Calculated properties

crystal; symmetry; case; method; result; observed
BaSi6N8O; Imm2; at 3 GPa; r²SCAN; "unit cell dimension a 8.065 Å; b 9.679 Å; c-axis length 4.812 Å; D_calc 3.836 g/cm³; ⟨d_NN⟩ 1.744 Å; smallest first-neighbour distance of barium 2.801 Å"; BaSi6N8O (Imm2): a = 8.105, b = 9.678, c = 4.837 Å (single crystal, single-crystal X-ray diffraction, on the paper's own axes)
AlB2P3; P3m1; at 12 GPa; r²SCAN; "unit cell dimension a 3.307 Å; c-axis length 8.430 Å; D_calc 2.944 g/cm³; ⟨d_NN⟩ 1.984 Å; smallest first-neighbour distance of phosphorus 1.928 Å; longest P bond length in the first coordination shell 2.002 Å"; -
Cs2GeF2Cl4; I4/mmm; at 3 GPa; r²SCAN; "unit cell dimension a 6.613 Å; c-axis length 9.992 Å; D_calc 3.939 g/cm³; ⟨d_NN⟩ 2.370 Å; smallest first-neighbour distance of fluorine 1.814 Å; longest F bond length in the first coordination shell 1.814 Å"; -
Co2HfGe2 (cobalt hafnium germanide); I4/mmm; -; r²SCAN; "unit cell dimension a 3.775 Å; c-axis length 9.939 Å; D_calc 10.36 g/cm³; ⟨d_NN⟩ 2.410 Å"; -
LiBSiS4; I-4; -; r²SCAN; "unit cell dimension a 5.492 Å; c-axis length 8.488 Å; D_calc 2.258 g/cm³; ⟨d_NN⟩ 2.034 Å"; -
SrPtO3 (strontium platinum oxide); Imma; biaxial ε_∥ = -1%, (100) plane; HSE; "unit cell dimension a 5.538 Å; b 7.784 Å; c-axis length 5.643 Å; D_calc 9.030 g/cm³; ⟨d_NN⟩ 2.084 Å; smallest first-neighbour distance of platinum 2.009 Å"; -
TaV2 Laves phase; Fd-3m; biaxial ε_∥ = +0.8%, (111) plane; r²SCAN; "unit cell dimension a 7.110 Å; D_calc 10.46 g/cm³; ⟨d_NN⟩ 2.638 Å; smallest first-neighbour distance of tantalum 2.920 Å; longest Ta bond length in the first coordination shell 3.091 Å; (111) out-of-plane strain -1.228 %"; unstrained TaV2 (MgCu2 type, Fd-3m): a = 7.16 Å (neutron diffraction)
Ta4Cr; I4/m; -; GGA-PBEsol; "unit cell dimension a 7.214 Å; c-axis length 3.156 Å; D_calc 15.69 g/cm³; ⟨d_NN⟩ 2.682 Å"; -
AcScTeO6; P312; -1% uniaxial strain parallel to [0001]; HSE; "unit cell dimension a 5.374 Å; c-axis length 5.251 Å; D_calc 6.266 g/cm³; ⟨d_NN⟩ 2.010 Å; smallest first-neighbour distance of actinium 2.536 Å; longest Ac bond length in the first coordination shell 2.536 Å"; -
ordered YInSe2.5S0.5; Cm; -; rVV10; "unit cell dimension a 20.47 Å; b 4.178 Å; c-axis length 7.230 Å; D_calc 4.789 g/cm³; ⟨d_NN⟩ 2.684 Å; angle between the a and c axes of the conventional cell 110.7 deg"; -
half-Heusler HfPtGe; -; at 15 GPa; r²SCAN; "unit cell dimension a 5.975 Å; D_calc 13.90 g/cm³; ⟨d_NN⟩ 2.587 Å; smallest first-neighbour distance of germanium 2.587 Å; longest Ge bond length in the first coordination shell 2.587 Å; relative volume change -7.294 %"; -
Ti2Se (titanium selenide); P6_3/mmc; biaxial ε_∥ = -2.4%, (0001) plane; r²SCAN; "unit cell dimension a 3.204 Å; c-axis length 11.44 Å; D_calc 5.706 g/cm³; ⟨d_NN⟩ 2.583 Å; smallest first-neighbour distance of titanium 2.583 Å; longest Ti bond length in the first coordination shell 2.809 Å"; -
3R-tungsten disulfide; -; biaxial ε_∥ = +3%, (0001) plane; r2SCAN+D3(BJ); "unit cell dimension a 3.266 Å; c-axis length 18.28 Å; D_calc 7.315 g/cm³; ⟨d_NN⟩ 2.427 Å; smallest first-neighbour distance of tungsten 2.427 Å; longest W bond length in the first coordination shell 2.428 Å"; unstrained WS2 (3R, R3m): a = 3.162, c = 18.35 Å, density 7.73 g/cm³
Ga2AlN3; Imm2; -1% biaxial strain in the (001) plane; r²SCAN; "unit cell dimension a 3.122 Å; b 9.368 Å; c-axis length 4.503 Å; D_calc 5.257 g/cm³; ⟨d_NN⟩ 1.901 Å; smallest first-neighbour distance of aluminum 1.877 Å"; -
GeO2 (germanium dioxide); Pna2_1; +0.5% uniaxial strain parallel to [100]; r²SCAN; "unit cell dimension a 5.172 Å; b 7.106 Å; c-axis length 5.050 Å; D_calc 3.744 g/cm³; mean ε_trans -0.091 %"; unstrained GeO2 (phase not stated): density 4.25 g/cm³
WO3 (tungsten trioxide); Pbcn; at 6 GPa; HSE; "unit cell dimension a 7.237 Å; b 7.553 Å; c-axis length 7.325 Å; D_calc 7.693 g/cm³; relative volume change -9.361 %"; WO3 (rhombic, Pbcn) at ambient pressure: density 7.16 g/cm³
PtS2 (platinum disulfide); R-3m; biaxial ε_∥ = -2.4%, (0001) plane; rev-vdW-DF2; "unit cell dimension a 3.483 Å; c-axis length 32.32 Å; D_calc 7.606 g/cm³; ⟨d_NN⟩ 2.384 Å; smallest first-neighbour distance of platinum 2.381 Å; longest Pt bond length in the first coordination shell 2.389 Å"; unstrained PtS2 (P-3m1): density 7.66 g/cm³ (298 K)
TiSe2 (titanium diselenide); Pbcn; biaxial ε_∥ = -1.6%, (001) plane; r²SCAN; "unit cell dimension a 5.635 Å; b 7.264 Å; c-axis length 6.330 Å; D_calc 5.275 g/cm³; ⟨d_NN⟩ 2.460 Å; smallest first-neighbour distance of titanium 2.460 Å"; unstrained TiSe2 (hexagonal, P-3m1): density 5.26 g/cm³
Ag2GaBS4; I-4; -; r²SCAN; "unit cell dimension a 5.610 Å; c-axis length 9.545 Å; D_calc 4.693 g/cm³; ⟨d_NN⟩ 2.139 Å; mean shortest distance from S to any other atom 1.940 Å"; -
Ba-Rh-Cd compound BaRh2Cd; R-3m; -; r²SCAN; "unit cell dimension a 4.651 Å; c-axis length 16.32 Å; D_calc 7.422 g/cm³; ⟨d_NN⟩ 2.733 Å"; -
ZrSeTe; C2/m; -0.8% uniaxial strain parallel to [100]; r2SCAN+rVV10; "unit cell dimension a 14.39 Å; b 3.899 Å; c-axis length 6.730 Å; D_calc 5.796 g/cm³; ⟨d_NN⟩ 2.755 Å; smallest first-neighbour distance of selenium 2.678 Å"; -
BaMg2As2O8; R-3; -; r²SCAN; "unit cell dimension a 5.004 Å; c-axis length 23.41 Å; D_calc 4.551 g/cm³; ⟨d_NN⟩ 1.840 Å; smallest first-neighbour distance of magnesium 2.057 Å; longest Mg bond length in the first coordination shell 2.080 Å"; -
Ge2Sn4Se5Te; P3m1; biaxial ε_∥ = -1%, (11-20) plane; r²SCAN; "unit cell dimension a 4.140 Å; c-axis length 21.61 Å; D_calc 5.870 g/cm³; ⟨d_NN⟩ 2.801 Å; smallest first-neighbour distance of germanium 2.701 Å; longest Ge bond length in the first coordination shell 3.112 Å"; -
ordered In0.25Al0.75As; Amm2; -; HSE; "unit cell dimension a 4.092 Å; b 8.185 Å; c-axis length 11.57 Å; D_calc 4.248 g/cm³; ⟨d_NN⟩ 2.478 Å; average distance d_avg from Al to the 4 nearest atoms 2.477 Å"; -
rock salt yttrium monosulfide; Fm-3m; -; r²SCAN; "unit cell dimension a 5.524 Å; D_calc 4.768 g/cm³; ⟨d_NN⟩ 2.762 Å; average distance d_avg from Y to the 6 nearest atoms 2.762 Å"; a = 5.466 Å (NaCl type), density 4.95 g/cm³ (cubic, theoretical density)
Hf-Pd-Ag compound Hf2Pd3Ag; P4mm; +1% uniaxial strain parallel to [001]; r²SCAN; "unit cell dimension a 3.434 Å; c-axis length 8.782 Å; D_calc 12.57 g/cm³; ⟨d_NN⟩ 2.791 Å; smallest first-neighbour distance of hafnium 2.741 Å; longest Hf bond length in the first coordination shell 3.090 Å"; -
SrHfO3 (strontium hafnate); Cmcm; biaxial ε_∥ = +3%, (001) plane; r²SCAN; "unit cell dimension a 3.302 Å; b 11.14 Å; c-axis length 7.667 Å; D_calc 7.400 g/cm³; ⟨d_NN⟩ 2.188 Å; smallest first-neighbour distance of strontium 2.493 Å"; unstrained SrHfO3 (perovskite): density 7.74 g/cm³ (from unit-cell volume)
MgCd3Hg2S6 (magnesium cadmium mercury sulfide); P3m1; -; HSE; "unit cell dimension a 4.155 Å; c-axis length 20.22 Å; D_calc 5.246 g/cm³; ⟨d_NN⟩ 2.527 Å; smallest first-neighbour distance of magnesium 2.455 Å; longest Mg bond length in the first coordination shell 2.497 Å"; -
KNa4CuO2Se; P4/mmm; -; r²SCAN; "unit cell dimension a 4.623 Å; c-axis length 8.712 Å; D_calc 2.726 g/cm³; ⟨d_NN⟩ 2.275 Å"; -
MnTiF6; Fm-3m; -; HSE; "unit cell dimension a 7.953 Å; D_calc 2.862 g/cm³; ⟨d_NN⟩ 1.896 Å; smallest first-neighbour distance of titanium 1.865 Å; longest Ti bond length in the first coordination shell 1.865 Å"; MnTiF6 (VF3 type, R-3c): density 3.09 g/cm³ (powder, X-ray density)
In6NPSb4; Pmm2; -; r²SCAN; "unit cell dimension a 4.366 Å; b 13.26 Å; c-axis length 6.110 Å; D_calc 5.733 g/cm³; ⟨d_NN⟩ 2.528 Å; mean shortest distance from In to any other atom 2.405 Å"; -
Ba2GaSbO6; Fm-3m; -; r²SCAN; "unit cell dimension a 8.059 Å; D_calc 7.132 g/cm³; ⟨d_NN⟩ 2.175 Å"; -